Relaxed structures from a DFT study of interstitial Ag in C (Fd-3m)

They can include metastable forms and reference structures, such as a clean host or a free molecule. Learned potentials proposed many of the starting structures, and made any amorphous part.

A periodic cell (AgC128, charge -1, net moment 2 μB), relaxed in r2SCAN with forces of up to 0.30 eV/Å left:
129
Lattice="7.1195 -7.1195 0 7.1195 0 7.1195 0 -7.1195 7.1195" pbc="T T T"
Ag 6.276 -6.237 0.505
C 3.093 -2.227 1.322
C 4.815 -3.883 1.387
C 1.45 -0.45 1.393
C 7.559 -8.453 2.204
C 3.978 -4.906 2.213
C 2.204 -3.129 2.214
C 5.614 -6.84 2.361
C 6.647 -7.595 3.11
C 8.569 -5.855 3.088
C 4.84 -5.824 3.127
C 3.087 -4.026 3.109
C 6.481 -3.939 3.134
C 1.317 -2.239 3.103
C 4.838 -2.179 3.133
C 3.16 -0.481 3.128
C 7.554 -10.254 4.005
C 5.781 -8.495 4.015
C 9.334 -8.475 3.992
C 3.961 -6.701 4.013
C 7.557 -6.681 3.955
C 2.205 -4.918 4.005
C 5.713 -4.904 4.019
C 3.97 -3.128 4
C 4.847 -0.504 4.816
C 6.663 -9.371 4.9
C 4.886 -7.588 4.887
C 8.435 -7.578 4.866
C 3.1 -5.812 4.894
C 6.667 -5.789 4.855
C 10.213 -5.802 4.868
C 1.321 -4.029 4.898
C 4.866 -4.034 4.889
C 8.438 -4.035 4.856
C 3.082 -2.255 4.881
C 6.664 -2.274 4.853
C 7.562 -12.033 5.827
C 9.343 -10.253 5.773
C 5.788 -10.249 5.805
C 4.001 -8.474 5.779
C 7.559 -8.469 5.77
C 11.087 -8.499 5.758
C 2.229 -6.695 5.79
C 5.789 -6.692 5.759
C 9.318 -6.699 5.761
C 4.014 -4.912 5.759
C 7.554 -4.915 5.756
C 5.766 -3.151 5.762
C 11.828 -5.958 6.525
C 6.521 -0.65 6.506
C 3.19 -3.999 6.625
C 6.718 -11.045 6.722
C 4.887 -9.355 6.674
C 8.472 -9.341 6.666
C 3.125 -7.584 6.669
C 6.675 -7.578 6.658
C 10.177 -7.621 6.657
C 4.913 -5.803 6.651
C 8.441 -5.803 6.652
C 1.47 -5.745 6.691
C 6.672 -4.026 6.651
C 10.22 -4.025 6.663
C 4.861 -2.285 6.656
C 8.443 -2.239 6.662
C 9.521 -11.963 7.478
C 11.134 -10.258 7.543
C 12.846 -8.555 7.521
C 4.042 -6.696 7.549
C 11.027 -6.749 7.524
C 5.794 -4.913 7.548
C 9.326 -4.913 7.549
C 7.558 -3.135 7.548
C 3.965 -10.224 7.556
C 7.64 -10.202 7.558
C 2.223 -8.461 7.558
C 5.79 -8.465 7.558
C 9.329 -8.482 7.553
C 7.56 -6.691 7.551
C 8.076 -13.456 7.938
C 6 -11.558 7.929
C 8.647 -11.136 8.367
C 10.229 -9.38 8.447
C 4.907 -7.582 8.447
C 8.448 -7.581 8.445
C 3.213 -5.801 8.445
C 6.677 -5.802 8.444
C 10.213 -5.807 8.431
C 4.915 -4.02 8.443
C 8.444 -4.022 8.442
C 6.67 -2.242 8.429
C 6.676 -9.326 8.475
C 11.917 -7.667 8.477
C 8.023 -12.348 8.983
C 6.757 -11.844 9.119
C 11.168 -12.03 9.342
C 9.377 -10.262 9.331
C 12.912 -10.252 9.338
C 3.993 -8.458 9.343
C 7.562 -8.46 9.344
C 5.792 -6.691 9.339
C 9.329 -6.693 9.337
C 7.559 -4.913 9.339
C 9.485 -13.873 9.405
C 5.662 -10.108 9.414
C 11.074 -8.521 9.35
C 10.258 -11.147 10.232
C 8.444 -9.383 10.212
C 12.008 -9.381 10.237
C 6.671 -7.581 10.233
C 10.204 -7.6 10.234
C 4.911 -5.805 10.236
C 8.443 -5.808 10.233
C 6.673 -4.026 10.234
C 11.119 -13.825 11.107
C 9.35 -12.041 11.098
C 12.909 -12.037 11.133
C 7.532 -10.278 11.074
C 11.132 -10.266 11.134
C 5.756 -8.475 11.104
C 9.324 -8.486 11.123
C 7.555 -6.695 11.129
C 12.019 -11.157 12.034
C 10.228 -9.371 12.01
C 8.439 -7.59 12.021
C 6.654 -5.826 12.017
C 12.797 -13.915 12.769
C 11.094 -12.05 12.889
C 9.327 -10.258 12.888
C 7.54 -8.506 12.874

A periodic cell (AgC280, charge -1), relaxed in r2SCAN with forces of up to 0.27 eV/Å left:
281
Lattice="0 -7.1195 10.6792 -7.1195 -10.6792 0 10.6792 0 -7.1195" pbc="T T T"
C 3.951 -10.262 -6.74
C 9.32 -1.348 -6.698
C 3.071 -9.358 -5.831
C 4.901 -7.59 -5.77
C 6.675 -5.793 -5.778
C 8.443 -4.014 -5.794
C 8.431 -0.456 -5.804
C 2.191 -10.253 -4.917
C 3.972 -8.493 -4.927
C 5.793 -6.676 -4.866
C 7.568 -4.898 -4.894
C 5.783 -3.123 -4.897
C 9.323 -3.133 -4.907
C 7.549 -1.346 -4.905
C 4.68 -9.549 -4.199
C 3.042 -11.182 -4.024
C 1.321 -9.354 -4.016
C 3.112 -7.585 -4.014
C 4.89 -5.786 -3.997
C 6.669 -4.013 -4.003
C 4.897 -2.229 -4.007
C 8.427 -2.248 -4.012
C 6.668 -0.45 -4.011
C 6.734 -7.459 -3.929
C 3.912 -10.297 -3.165
C 2.185 -12.05 -3.127
C 0.437 -10.241 -3.121
C 2.215 -8.464 -3.125
C 0.447 -6.685 -3.12
C 3.974 -6.66 -3.118
C 7.648 -6.622 -3.101
C 2.226 -4.902 -3.119
C 5.784 -4.896 -3.106
C 4.01 -3.118 -3.117
C 7.553 -3.127 -3.117
C 5.784 -1.339 -3.118
C 5.992 -8.024 -2.744
C 3.095 -12.917 -2.23
C -2.222 -11.127 -2.227
C 1.32 -11.136 -2.231
C 4.839 -11.139 -2.236
C 3.097 -9.354 -2.244
C -0.448 -9.349 -2.229
C 1.329 -7.572 -2.232
C 4.822 -7.441 -2.165
C -0.443 -5.797 -2.225
C 3.095 -5.777 -2.231
C 6.678 -5.757 -2.187
C 1.352 -4.014 -2.223
C 4.89 -4.002 -2.221
C 8.453 -4.005 -2.223
C 3.122 -2.23 -2.228
C 6.67 -2.23 -2.225
C 6.654 -8.53 -1.515
C 2.219 -13.798 -1.334
C 0.438 -12.019 -1.334
C 3.985 -12.019 -1.331
C -1.334 -10.238 -1.336
C 2.215 -10.241 -1.343
C -3.113 -8.457 -1.336
C 0.442 -8.46 -1.34
C 3.972 -8.441 -1.329
C -1.335 -6.682 -1.336
C 2.211 -6.674 -1.34
C 0.445 -4.902 -1.34
C 3.975 -4.873 -1.332
C 7.564 -4.886 -1.325
C 2.224 -3.128 -1.347
C 5.783 -3.113 -1.332
C 4.009 -1.34 -1.34
C 5.762 -10.124 -1.174
C 5.673 -6.551 -1.246
C -4.009 -11.139 -0.46
C 1.332 -9.349 -0.452
C 1.328 -5.789 -0.451
C 8.447 -5.807 -0.463
C -0.45 -4.014 -0.457
C 3.101 -4.004 -0.456
C 1.327 -2.254 -0.482
C 3.114 -14.688 -0.448
C 1.329 -12.908 -0.443
C 4.894 -12.898 -0.449
C -0.447 -11.128 -0.444
C 3.095 -11.13 -0.44
C -2.224 -9.35 -0.446
C 4.812 -9.334 -0.364
C -4.006 -7.571 -0.446
C -0.446 -7.571 -0.448
C 3.093 -7.559 -0.442
C 6.459 -7.532 -0.407
C -2.227 -5.79 -0.449
C 4.841 -5.706 -0.399
C 6.672 -3.996 -0.434
C 4.893 -2.227 -0.445
C 0.442 -13.793 0.449
C 4.006 -13.795 0.442
C 2.218 -12.02 0.446
C 5.785 -12.004 0.443
C -3.116 -10.244 0.439
C 0.451 -10.237 0.439
C -4.897 -8.468 0.44
C -1.331 -8.46 0.446
C 2.22 -8.452 0.442
C -3.114 -6.68 0.447
C 0.446 -6.677 0.438
C 7.532 -6.716 0.402
C -1.338 -4.899 0.435
C 2.213 -4.897 0.439
C 9.338 -4.909 0.436
C 0.432 -3.131 0.427
C 3.998 -3.134 0.427
C 2.203 -1.385 0.385
C -1.337 -12.013 0.451
C 3.959 -10.239 0.475
C 5.682 -8.426 0.524
C 3.973 -6.654 0.465
C 5.769 -4.867 0.466
C -5.872 -11.211 1.194
C 1.331 -14.693 1.328
C -0.444 -12.901 1.341
C 3.115 -12.91 1.333
C -2.229 -11.123 1.344
C 1.337 -11.128 1.336
C 4.885 -11.126 1.339
C -4.03 -9.383 1.308
C -0.424 -9.345 1.325
C 6.663 -9.327 1.33
C -2.217 -7.562 1.337
C 1.35 -7.561 1.322
C 8.436 -7.583 1.297
C -0.441 -5.78 1.322
C 3.101 -5.774 1.342
C 6.658 -5.791 1.323
C 10.23 -5.792 1.322
C 1.325 -4.013 1.322
C 4.893 -3.99 1.347
C -0.479 -2.253 1.311
C 3.111 -2.266 1.291
C 3.092 -9.346 1.353
C 4.842 -7.548 1.384
C -5.039 -10.389 2.025
C 4.002 -15.581 2.214
C -1.337 -13.783 2.234
C 2.228 -13.804 2.22
C -6.728 -12.063 2.186
C -3.129 -12.058 2.187
C 0.456 -12.018 2.227
C 4.007 -12.024 2.227
C -1.297 -10.23 2.23
C 2.226 -10.238 2.231
C 5.78 -10.236 2.22
C 7.553 -8.457 2.21
C 0.489 -8.444 2.203
C -1.306 -6.66 2.217
C 2.228 -6.665 2.228
C 5.767 -6.668 2.233
C 9.318 -6.687 2.187
C 0.445 -4.893 2.218
C 4.002 -4.885 2.229
C 7.553 -4.904 2.21
C 2.212 -3.135 2.209
C -3.089 -8.448 2.259
C 3.978 -8.45 2.25
C -4.196 -11.37 2.898
C 1.315 -16.473 3.088
C -0.447 -14.685 3.109
C 3.115 -14.696 3.108
C -5.844 -12.962 3.099
C -2.222 -12.892 3.117
C 1.344 -12.914 3.112
C 4.897 -12.915 3.117
C -0.415 -11.126 3.117
C 3.122 -11.133 3.115
C 6.67 -11.129 3.109
C 8.441 -9.351 3.099
C -2.041 -9.273 3.134
C 1.36 -9.344 3.113
C 4.889 -9.345 3.116
C 3.11 -7.558 3.128
C 6.664 -7.564 3.107
C -0.337 -7.511 3.075
C -2.184 -5.756 3.121
C 1.358 -5.762 3.114
C 4.892 -5.774 3.12
C -0.456 -4.012 3.111
C 3.118 -3.996 3.113
Ag -4.34 -9.772 3.85
C -1.137 -8.367 3.935
C -1.337 -15.568 4.004
C 2.202 -15.59 3.975
C -3.11 -13.78 4.001
C 0.452 -13.804 3.999
C 4.014 -13.812 4.01
C -4.958 -12.094 3.957
C -1.303 -12.008 4.009
C 2.242 -12.029 4.004
C 5.786 -12.023 4.005
C 0.495 -10.24 4.005
C 4.01 -10.241 4.005
C 7.556 -10.241 3.995
C 5.779 -8.457 4
C 2.239 -8.45 4.011
C 4.007 -6.667 4.009
C 7.549 -6.68 3.99
C 0.499 -6.64 3.998
C -1.318 -4.884 4.004
C 2.239 -4.878 4.003
C 0.416 -3.139 3.995
C -2.567 -9.881 4.374
C -2.054 -7.558 4.83
C -0.451 -16.465 4.888
C -2.223 -14.674 4.892
C 1.334 -14.697 4.882
C -4.006 -12.888 4.876
C -0.424 -12.914 4.89
C 3.126 -12.921 4.894
C 1.368 -11.14 4.895
C 4.896 -11.132 4.894
C 6.666 -9.352 4.887
C -0.328 -9.341 4.902
C 3.127 -9.347 4.896
C 4.895 -7.563 4.893
C 1.369 -7.55 4.899
C -0.413 -5.768 4.893
C 3.125 -5.772 4.897
C 1.339 -3.997 4.892
C -2.074 -11.111 4.96
C -2.664 -8.81 5.434
C -3.109 -15.565 5.783
C 0.439 -15.579 5.776
C -4.889 -13.78 5.779
C -1.332 -13.788 5.779
C 2.235 -13.818 5.778
C -3.104 -11.972 5.766
C 0.49 -12.045 5.789
C 4.011 -12.022 5.785
C 2.247 -10.241 5.786
C 4.013 -8.455 5.784
C 0.503 -8.448 5.793
C -1.287 -6.674 5.778
C 2.245 -6.664 5.787
C 5.783 -6.675 5.78
C 0.461 -4.886 5.784
C -1.153 -10.31 5.867
C -2.222 -16.461 6.672
C -4.001 -14.675 6.671
C -0.447 -14.685 6.669
C -2.224 -12.892 6.668
C 1.356 -12.929 6.668
C -0.344 -11.169 6.716
C -3.998 -11.082 6.683
C 3.124 -11.132 6.674
C -2.076 -9.411 6.669
C 1.371 -9.347 6.683
C -0.41 -7.563 6.674
C 3.128 -7.561 6.675
C 1.347 -5.779 6.675
C -3.108 -17.352 7.563
C -4.887 -15.57 7.562
C -1.335 -15.574 7.561
C -3.112 -13.787 7.56
C -1.316 -12.023 7.569
C -3.088 -10.219 7.552
C 0.49 -10.248 7.584
C -1.301 -8.464 7.553
C 2.244 -8.455 7.566
C 0.46 -6.675 7.561
C -5.784 -14.686 8.45
C -4.005 -12.901 8.45
C -0.427 -9.352 8.449
C 1.342 -7.568 8.448
C -4.001 -16.464 8.451
C -2.225 -14.685 8.451
C -2.217 -11.122 8.45
C -4.893 -17.359 9.336
C -4.893 -13.798 9.342
C -3.114 -12.015 9.338
C -1.333 -10.238 9.336
C 0.441 -8.466 9.326
C -5.797 -16.476 10.216
C -0.482 -7.577 10.188

A periodic cell (AgC128, charge -1, net moment 2 μB), relaxed in HSE06 with forces of up to 0.20 eV/Å left:
129
Lattice="7.1195 -7.1195 0 7.1195 0 7.1195 0 -7.1195 7.1195" pbc="T T T"
Ag 6.274 -6.229 0.504
C 3.093 -2.228 1.323
C 4.817 -3.884 1.39
C 1.449 -0.449 1.395
C 7.558 -8.454 2.205
C 3.977 -4.907 2.214
C 2.203 -3.13 2.214
C 5.617 -6.835 2.353
C 6.648 -7.594 3.108
C 8.573 -5.855 3.089
C 4.84 -5.822 3.126
C 3.087 -4.026 3.109
C 6.479 -3.938 3.139
C 1.317 -2.24 3.103
C 4.837 -2.181 3.132
C 3.159 -0.481 3.127
C 7.553 -10.255 4.004
C 5.78 -8.493 4.013
C 9.332 -8.475 3.992
C 3.962 -6.701 4.011
C 7.557 -6.679 3.955
C 2.205 -4.918 4.005
C 5.712 -4.905 4.021
C 3.969 -3.128 4
C 4.843 -0.508 4.812
C 6.665 -9.369 4.898
C 4.886 -7.587 4.887
C 8.435 -7.576 4.866
C 3.101 -5.811 4.892
C 6.667 -5.789 4.857
C 10.216 -5.802 4.871
C 1.32 -4.029 4.898
C 4.866 -4.032 4.891
C 8.438 -4.035 4.858
C 3.082 -2.255 4.881
C 6.664 -2.27 4.857
C 7.563 -12.035 5.824
C 9.342 -10.253 5.771
C 5.787 -10.246 5.804
C 4.002 -8.473 5.779
C 7.56 -8.468 5.769
C 11.086 -8.5 5.759
C 2.231 -6.695 5.789
C 5.789 -6.692 5.76
C 9.318 -6.699 5.761
C 4.015 -4.913 5.76
C 7.554 -4.915 5.757
C 5.767 -3.151 5.763
C 11.83 -5.966 6.526
C 6.514 -0.647 6.509
C 3.189 -3.998 6.624
C 6.722 -11.042 6.719
C 4.888 -9.354 6.673
C 8.471 -9.342 6.664
C 3.125 -7.583 6.669
C 6.674 -7.579 6.658
C 10.176 -7.622 6.657
C 4.913 -5.804 6.652
C 8.441 -5.804 6.653
C 1.473 -5.742 6.69
C 6.672 -4.026 6.653
C 10.22 -4.026 6.664
C 4.86 -2.285 6.656
C 8.442 -2.24 6.663
C 9.521 -11.965 7.479
C 11.133 -10.259 7.544
C 12.842 -8.554 7.523
C 11.027 -6.753 7.526
C 4.042 -6.696 7.549
C 5.794 -4.914 7.549
C 9.326 -4.914 7.549
C 7.557 -3.134 7.548
C 3.967 -10.224 7.556
C 7.641 -10.203 7.558
C 2.224 -8.46 7.558
C 5.791 -8.466 7.558
C 9.328 -8.483 7.553
C 7.559 -6.691 7.551
C 8.075 -13.451 7.94
C 6.008 -11.554 7.934
C 8.65 -11.135 8.365
C 10.228 -9.38 8.447
C 4.908 -7.583 8.447
C 8.447 -7.582 8.445
C 3.211 -5.801 8.444
C 6.676 -5.803 8.444
C 10.213 -5.808 8.431
C 4.915 -4.021 8.443
C 8.443 -4.023 8.441
C 6.67 -2.243 8.429
C 6.676 -9.329 8.474
C 11.919 -7.666 8.476
C 8.028 -12.347 8.983
C 6.759 -11.839 9.121
C 11.167 -12.031 9.341
C 9.378 -10.262 9.333
C 12.911 -10.253 9.338
C 3.993 -8.459 9.342
C 7.561 -8.461 9.343
C 5.792 -6.692 9.339
C 9.328 -6.695 9.337
C 7.558 -4.914 9.338
C 9.483 -13.872 9.403
C 5.663 -10.111 9.413
C 11.075 -8.521 9.351
C 10.259 -11.148 10.232
C 8.442 -9.384 10.213
C 12.009 -9.381 10.237
C 6.671 -7.582 10.233
C 10.203 -7.6 10.234
C 4.911 -5.805 10.235
C 8.443 -5.808 10.232
C 6.673 -4.026 10.233
C 11.118 -13.825 11.105
C 9.352 -12.04 11.101
C 12.909 -12.038 11.132
C 7.53 -10.276 11.079
C 11.133 -10.266 11.134
C 5.756 -8.477 11.102
C 9.322 -8.487 11.123
C 7.555 -6.695 11.127
C 12.02 -11.158 12.034
C 10.229 -9.37 12.01
C 8.438 -7.589 12.021
C 6.653 -5.828 12.015
C 12.793 -13.92 12.764
C 11.097 -12.051 12.89
C 9.328 -10.257 12.888
C 7.539 -8.503 12.876

A periodic cell (AgC128, charge -1), relaxed in HSE06 with forces of up to 0.33 eV/Å left:
129
Lattice="7.1195 -7.1195 0 7.1195 0 7.1195 0 -7.1195 7.1195" pbc="T T T"
Ag 6.332 -6.236 0.548
C 3.093 -2.228 1.324
C 4.814 -3.881 1.376
C 1.458 -0.45 1.392
C 7.554 -8.445 2.203
C 3.975 -4.914 2.207
C 2.202 -3.128 2.214
C 5.607 -6.835 2.38
C 6.633 -7.598 3.117
C 8.562 -5.855 3.08
C 4.82 -5.846 3.139
C 3.09 -4.027 3.101
C 6.451 -3.997 3.104
C 1.316 -2.234 3.1
C 4.841 -2.184 3.135
C 3.163 -0.48 3.131
C 7.557 -10.249 4.003
C 5.782 -8.497 4.02
C 9.334 -8.473 3.991
C 3.95 -6.703 4.02
C 7.553 -6.684 3.954
C 2.209 -4.916 4.002
C 5.697 -4.922 4.016
C 3.97 -3.13 3.997
C 4.845 -0.498 4.827
C 6.665 -9.369 4.9
C 4.882 -7.591 4.889
C 8.436 -7.574 4.866
C 3.099 -5.812 4.894
C 6.663 -5.795 4.856
C 10.216 -5.803 4.876
C 1.33 -4.021 4.888
C 4.865 -4.035 4.886
C 8.433 -4.041 4.853
C 3.087 -2.251 4.878
C 6.654 -2.278 4.851
C 7.582 -12.025 5.814
C 5.793 -10.245 5.8
C 9.349 -10.246 5.767
C 4.002 -8.475 5.781
C 7.562 -8.466 5.768
C 11.086 -8.496 5.762
C 2.238 -6.692 5.786
C 5.786 -6.695 5.76
C 9.318 -6.7 5.764
C 4.016 -4.912 5.759
C 7.55 -4.918 5.756
C 5.763 -3.153 5.763
C 6.497 -0.631 6.525
C 11.841 -5.955 6.569
C 3.198 -3.988 6.623
C 6.738 -11.038 6.696
C 4.889 -9.357 6.673
C 8.479 -9.334 6.661
C 3.127 -7.584 6.668
C 6.674 -7.579 6.658
C 10.178 -7.619 6.662
C 4.914 -5.803 6.651
C 8.439 -5.804 6.654
C 1.497 -5.729 6.675
C 6.671 -4.026 6.653
C 10.214 -4.026 6.664
C 4.861 -2.282 6.658
C 8.438 -2.238 6.665
C 9.532 -11.953 7.474
C 11.136 -10.254 7.547
C 7.649 -10.193 7.548
C 12.83 -8.551 7.534
C 11.027 -6.758 7.54
C 4.042 -6.696 7.549
C 3.961 -10.222 7.553
C 2.228 -8.462 7.558
C 5.79 -8.467 7.558
C 9.33 -8.48 7.554
C 7.558 -6.692 7.552
C 5.793 -4.913 7.55
C 9.323 -4.915 7.551
C 7.553 -3.132 7.55
C 8.123 -13.45 7.91
C 6.024 -11.498 7.894
C 8.648 -11.124 8.358
C 10.227 -9.379 8.45
C 4.909 -7.582 8.448
C 8.446 -7.582 8.447
C 3.216 -5.798 8.445
C 6.677 -5.802 8.446
C 10.207 -5.813 8.436
C 4.916 -4.018 8.446
C 8.441 -4.022 8.443
C 6.666 -2.239 8.433
C 6.679 -9.327 8.472
C 11.911 -7.663 8.485
C 8.033 -12.351 8.952
C 6.725 -11.898 9.034
C 11.169 -12.029 9.345
C 9.377 -10.262 9.331
C 12.91 -10.251 9.343
C 3.996 -8.46 9.343
C 7.559 -8.461 9.344
C 5.792 -6.691 9.341
C 9.323 -6.696 9.342
C 7.557 -4.913 9.341
C 9.487 -13.872 9.404
C 5.66 -10.121 9.406
C 11.071 -8.521 9.355
C 10.257 -11.149 10.233
C 8.436 -9.391 10.21
C 12.007 -9.381 10.243
C 6.671 -7.581 10.236
C 10.195 -7.604 10.24
C 4.914 -5.804 10.24
C 8.441 -5.806 10.236
C 6.674 -4.023 10.237
C 11.121 -13.822 11.112
C 9.349 -12.044 11.099
C 12.911 -12.036 11.139
C 7.524 -10.303 11.058
C 11.13 -10.269 11.136
C 5.754 -8.473 11.107
C 9.313 -8.493 11.127
C 7.552 -6.694 11.133
C 12.02 -11.16 12.039
C 10.226 -9.372 12.011
C 8.434 -7.587 12.025
C 6.658 -5.824 12.028
C 12.79 -13.904 12.792
C 11.098 -12.054 12.902
C 9.322 -10.257 12.885
C 7.535 -8.496 12.884

A periodic cell (AgC128, charge -1, net moment 2 μB), relaxed in DD-RSH-CAM with forces of up to 0.19 eV/Å left:
129
Lattice="7.1195 -7.1195 0 7.1195 0 7.1195 0 -7.1195 7.1195" pbc="T T T"
Ag 6.278 -6.227 0.497
C 3.093 -2.228 1.323
C 4.818 -3.885 1.39
C 1.449 -0.448 1.395
C 7.558 -8.453 2.205
C 3.977 -4.907 2.213
C 2.203 -3.13 2.214
C 5.618 -6.834 2.353
C 6.647 -7.594 3.108
C 8.572 -5.855 3.088
C 4.841 -5.822 3.126
C 3.087 -4.026 3.109
C 6.479 -3.939 3.137
C 1.317 -2.24 3.103
C 4.838 -2.181 3.132
C 3.159 -0.481 3.127
C 7.553 -10.255 4.005
C 5.781 -8.492 4.013
C 9.332 -8.475 3.992
C 3.962 -6.7 4.011
C 7.556 -6.679 3.955
C 2.204 -4.918 4.005
C 5.713 -4.904 4.021
C 3.969 -3.129 4.001
C 4.844 -0.507 4.813
C 6.664 -9.369 4.898
C 4.886 -7.586 4.887
C 8.435 -7.576 4.866
C 3.1 -5.811 4.893
C 6.667 -5.789 4.857
C 10.216 -5.802 4.87
C 1.32 -4.029 4.899
C 4.866 -4.033 4.891
C 8.438 -4.035 4.857
C 3.083 -2.255 4.881
C 6.664 -2.271 4.857
C 7.562 -12.036 5.825
C 9.343 -10.253 5.772
C 5.787 -10.247 5.805
C 4.002 -8.473 5.779
C 7.559 -8.468 5.769
C 11.086 -8.5 5.76
C 2.231 -6.695 5.789
C 5.788 -6.692 5.76
C 9.317 -6.699 5.761
C 4.015 -4.912 5.76
C 7.554 -4.915 5.757
C 5.767 -3.151 5.764
C 11.83 -5.964 6.526
C 6.515 -0.648 6.509
C 3.189 -3.999 6.625
C 6.721 -11.042 6.721
C 4.888 -9.354 6.673
C 8.471 -9.342 6.665
C 3.125 -7.583 6.669
C 6.674 -7.579 6.658
C 10.177 -7.621 6.658
C 4.913 -5.804 6.652
C 8.441 -5.803 6.653
C 1.473 -5.743 6.691
C 6.673 -4.026 6.653
C 10.22 -4.027 6.663
C 4.861 -2.285 6.658
C 8.442 -2.24 6.662
C 9.52 -11.964 7.478
C 11.134 -10.26 7.543
C 12.844 -8.553 7.523
C 11.028 -6.751 7.525
C 4.041 -6.696 7.55
C 5.794 -4.914 7.549
C 9.326 -4.914 7.55
C 7.557 -3.134 7.549
C 3.967 -10.225 7.556
C 7.64 -10.204 7.558
C 2.224 -8.459 7.558
C 5.79 -8.466 7.559
C 9.328 -8.483 7.552
C 7.559 -6.691 7.551
C 8.077 -13.451 7.94
C 6.009 -11.553 7.936
C 8.65 -11.137 8.366
C 10.229 -9.38 8.447
C 4.908 -7.582 8.447
C 8.447 -7.582 8.445
C 3.21 -5.801 8.444
C 6.677 -5.804 8.444
C 10.212 -5.808 8.431
C 4.915 -4.021 8.443
C 8.443 -4.023 8.441
C 6.67 -2.243 8.429
C 6.676 -9.329 8.474
C 11.921 -7.664 8.476
C 8.026 -12.348 8.983
C 6.758 -11.841 9.121
C 11.167 -12.031 9.341
C 9.378 -10.263 9.332
C 12.911 -10.253 9.338
C 3.993 -8.459 9.342
C 7.561 -8.461 9.342
C 11.076 -8.519 9.348
C 5.792 -6.692 9.339
C 9.328 -6.695 9.337
C 7.558 -4.914 9.338
C 9.482 -13.873 9.404
C 5.662 -10.112 9.414
C 10.259 -11.148 10.232
C 8.442 -9.384 10.212
C 12.009 -9.38 10.237
C 6.671 -7.582 10.232
C 10.204 -7.6 10.233
C 4.911 -5.805 10.234
C 8.443 -5.808 10.232
C 6.673 -4.026 10.233
C 11.118 -13.825 11.105
C 9.352 -12.041 11.1
C 12.909 -12.038 11.132
C 7.53 -10.276 11.078
C 11.133 -10.266 11.134
C 5.755 -8.476 11.102
C 9.322 -8.487 11.122
C 7.554 -6.695 11.127
C 12.02 -11.158 12.034
C 10.229 -9.37 12.01
C 8.438 -7.589 12.02
C 6.652 -5.829 12.015
C 12.792 -13.92 12.764
C 11.096 -12.052 12.89
C 9.329 -10.257 12.888
C 7.538 -8.504 12.876

A periodic cell (AgC128, charge -1), relaxed in DD-RSH-CAM with forces of up to 0.47 eV/Å left:
129
Lattice="7.1195 -7.1195 0 7.1195 0 7.1195 0 -7.1195 7.1195" pbc="T T T"
Ag 6.33 -6.243 0.52
C 3.093 -2.227 1.323
C 4.815 -3.88 1.377
C 1.457 -0.449 1.393
C 7.553 -8.445 2.202
C 3.975 -4.913 2.207
C 2.203 -3.127 2.212
C 5.611 -6.829 2.384
C 6.635 -7.598 3.121
C 8.562 -5.854 3.082
C 4.821 -5.842 3.143
C 3.089 -4.026 3.102
C 6.452 -3.991 3.108
C 1.317 -2.234 3.099
C 4.84 -2.184 3.134
C 3.162 -0.479 3.131
C 7.556 -10.25 4.001
C 5.781 -8.499 4.022
C 9.332 -8.473 3.992
C 3.95 -6.702 4.021
C 7.553 -6.682 3.956
C 2.208 -4.916 4.001
C 5.7 -4.918 4.017
C 3.969 -3.129 3.999
C 4.845 -0.5 4.824
C 6.666 -9.372 4.902
C 4.883 -7.589 4.891
C 8.435 -7.574 4.866
C 3.098 -5.811 4.896
C 6.663 -5.793 4.858
C 10.217 -5.803 4.874
C 1.329 -4.022 4.889
C 4.866 -4.035 4.887
C 8.434 -4.041 4.853
C 3.085 -2.251 4.879
C 6.655 -2.277 4.851
C 7.579 -12.027 5.814
C 5.79 -10.246 5.804
C 9.349 -10.247 5.768
C 4.001 -8.474 5.781
C 7.562 -8.466 5.769
C 11.086 -8.497 5.762
C 2.236 -6.693 5.788
C 5.787 -6.694 5.762
C 9.318 -6.699 5.763
C 4.016 -4.91 5.76
C 7.551 -4.917 5.757
C 5.765 -3.153 5.762
C 6.497 -0.637 6.521
C 11.838 -5.959 6.562
C 3.196 -3.99 6.624
C 6.737 -11.04 6.703
C 4.888 -9.354 6.674
C 8.478 -9.336 6.662
C 3.128 -7.583 6.67
C 6.675 -7.578 6.659
C 10.177 -7.619 6.662
C 4.914 -5.802 6.652
C 8.439 -5.804 6.653
C 1.495 -5.73 6.678
C 6.672 -4.026 6.652
C 10.216 -4.026 6.663
C 4.86 -2.284 6.658
C 8.44 -2.238 6.664
C 9.53 -11.952 7.475
C 11.136 -10.255 7.546
C 12.831 -8.552 7.532
C 11.027 -6.757 7.537
C 9.323 -4.914 7.55
C 7.554 -3.132 7.549
C 3.962 -10.223 7.553
C 7.648 -10.193 7.551
C 2.226 -8.46 7.558
C 5.791 -8.465 7.559
C 9.329 -8.48 7.554
C 4.044 -6.695 7.551
C 7.559 -6.691 7.552
C 5.794 -4.913 7.55
C 8.12 -13.45 7.914
C 6.022 -11.507 7.9
C 8.646 -11.125 8.359
C 10.229 -9.379 8.448
C 4.909 -7.582 8.449
C 8.447 -7.582 8.447
C 3.215 -5.798 8.446
C 6.677 -5.802 8.446
C 10.207 -5.812 8.435
C 4.917 -4.018 8.446
C 8.441 -4.022 8.442
C 6.667 -2.24 8.433
C 6.679 -9.326 8.473
C 11.915 -7.66 8.482
C 8.03 -12.353 8.954
C 6.724 -11.897 9.04
C 11.17 -12.029 9.344
C 9.378 -10.262 9.33
C 12.909 -10.251 9.343
C 3.995 -8.459 9.344
C 7.559 -8.46 9.344
C 5.793 -6.69 9.341
C 9.325 -6.696 9.341
C 7.557 -4.913 9.34
C 9.485 -13.872 9.406
C 5.66 -10.121 9.408
C 11.073 -8.519 9.353
C 10.259 -11.149 10.232
C 8.438 -9.39 10.208
C 12.007 -9.38 10.242
C 6.671 -7.581 10.236
C 10.197 -7.604 10.239
C 4.912 -5.805 10.239
C 8.441 -5.807 10.234
C 6.673 -4.024 10.236
C 11.12 -13.824 11.111
C 9.35 -12.043 11.099
C 12.91 -12.037 11.137
C 7.527 -10.3 11.06
C 11.13 -10.268 11.137
C 5.754 -8.476 11.105
C 9.316 -8.492 11.126
C 7.552 -6.694 11.132
C 12.02 -11.16 12.038
C 10.226 -9.372 12.012
C 8.434 -7.588 12.023
C 6.656 -5.825 12.024
C 12.789 -13.91 12.786
C 11.098 -12.055 12.9
C 9.323 -10.259 12.886
C 7.537 -8.496 12.884
